compound, symmetry, functional, remark, result, lab value
tau-boride B6Co21Nb2, -, r2SCAN meta-GGA, -, maximum atomic magnetic moment μ_max 2.10 μB; saturation magnetization 1.02 T; magnitude of the spin polarisation P at the Fermi energy 39 %; energy of the lowest non-ferromagnetic order relative to the ferromagnetic state 18 meV per magnetic atom, -
Fe5Ir7, I-4m2, r2SCAN meta-GGA, -, maximum atomic magnetic moment μ_max 3.11 μB; saturation magnetization 0.00 T; magnitude of the spin polarisation P at the Fermi energy 0.00 %; energy of the lowest non-ferromagnetic order relative to the ferromagnetic state -12 meV per magnetic atom, -
Ti4TaOs, C2/m, r2SCAN meta-GGA, the magnetic order is undecided, maximum atomic magnetic moment μ_max 0.25 μB; saturation magnetization 0.00 T; magnitude of the spin polarisation P at the Fermi energy 0.00 %; energy of the lowest non-ferromagnetic order relative to the ferromagnetic state -2 meV per magnetic atom, -
Y12Co6Bi, Im-3, r2SCAN meta-GGA, -, maximum atomic magnetic moment μ_max 0.95 μB; saturation magnetization 0.03 T; magnitude of the spin polarisation P at the Fermi energy 61 %; energy of the lowest non-ferromagnetic order relative to the ferromagnetic state 7 meV per magnetic atom, -
FeO7Sb3, C2221, r2SCAN meta-GGA, -, maximum atomic magnetic moment μ_max 3.79 μB; saturation magnetization 0.00 T; energy of the lowest non-ferromagnetic order relative to the ferromagnetic state -105 meV per magnetic atom, -
FeGe2Mn3, Amm2, r2SCAN meta-GGA, -, maximum atomic magnetic moment μ_max 3.61 μB; saturation magnetization 0.00 T; magnitude of the spin polarisation P at the Fermi energy 0.00 %; energy of the lowest non-ferromagnetic order relative to the ferromagnetic state -30 meV per magnetic atom, -
BMg2O5Ti, Pbam, r2SCAN meta-GGA, -, maximum atomic magnetic moment μ_max 0.67 μB; saturation magnetization 0.00 T; energy of the lowest non-ferromagnetic order relative to the ferromagnetic state -22 meV per magnetic atom, -
OZn2Zr3, P4132, r2SCAN meta-GGA, the magnetic order is undecided, maximum atomic magnetic moment μ_max 0.08 μB; saturation magnetization 0.08 T; magnitude of the spin polarisation P at the Fermi energy 7 %; energy of the lowest non-ferromagnetic order relative to the ferromagnetic state 2 meV per magnetic atom, -
V3Te4, C2/m, r2SCAN meta-GGA, the magnetic order is undecided, maximum atomic magnetic moment μ_max 2.31 μB; saturation magnetization 0.48 T; magnitude of the spin polarisation P at the Fermi energy 98 %; energy of the lowest non-ferromagnetic order relative to the ferromagnetic state 1 meV per magnetic atom, -
Ba3O7Ru2, I4/mmm, r2SCAN meta-GGA, the magnetic order is undecided, maximum atomic magnetic moment μ_max 1.14 μB; saturation magnetization 0.28 T; magnitude of the spin polarisation P at the Fermi energy 77 %; energy of the lowest non-ferromagnetic order relative to the ferromagnetic state 1 meV per magnetic atom, -
AgF6Re, R-3, r2SCAN meta-GGA, the magnetic order is undecided, maximum atomic magnetic moment μ_max 0.91 μB; saturation magnetization 0.19 T; energy of the lowest non-ferromagnetic order relative to the ferromagnetic state 1 meV per magnetic atom, -
Mn2NiO24P6V3, R3, r2SCAN+U, -, maximum atomic magnetic moment μ_max 4.34 μB; saturation magnetization 0.08 T; energy of the lowest non-ferromagnetic order relative to the ferromagnetic state -2 meV per magnetic atom, -
B2C2Gd, P4/mbm, r2SCAN meta-GGA, -, maximum atomic magnetic moment μ_max 7.00 μB; saturation magnetization 0.00 T; magnitude of the spin polarisation P at the Fermi energy 0.00 %; energy of the lowest non-ferromagnetic order relative to the ferromagnetic state -9 meV per magnetic atom, -
double perovskite La2NaO6Ru, -, r2SCAN meta-GGA, -, maximum atomic magnetic moment μ_max 1.58 μB; saturation magnetization 0.00 T; energy of the lowest non-ferromagnetic order relative to the ferromagnetic state -9 meV per magnetic atom, "ordered moment = 1.87 μB (monoclinic double perovskite, for Ru, 4 K, neutron powder diffraction)"
delafossite CrCuO2, -, r2SCAN+U, -, maximum atomic magnetic moment μ_max 2.44 μB; saturation magnetization 0.00 T; energy of the lowest non-ferromagnetic order relative to the ferromagnetic state -7 meV per magnetic atom, "ordered moment = 2.8 μB (for Cr, give or take 0.2, the largest moment of an elliptical helix, at 5 K, by neutron diffraction, on a single crystal)"
TaV3, Fm-3m, r2SCAN meta-GGA, -, maximum atomic magnetic moment μ_max 1.12 μB; saturation magnetization 0.00 T; magnitude of the spin polarisation P at the Fermi energy 0.00 %; energy of the lowest non-ferromagnetic order relative to the ferromagnetic state -42 meV per magnetic atom, -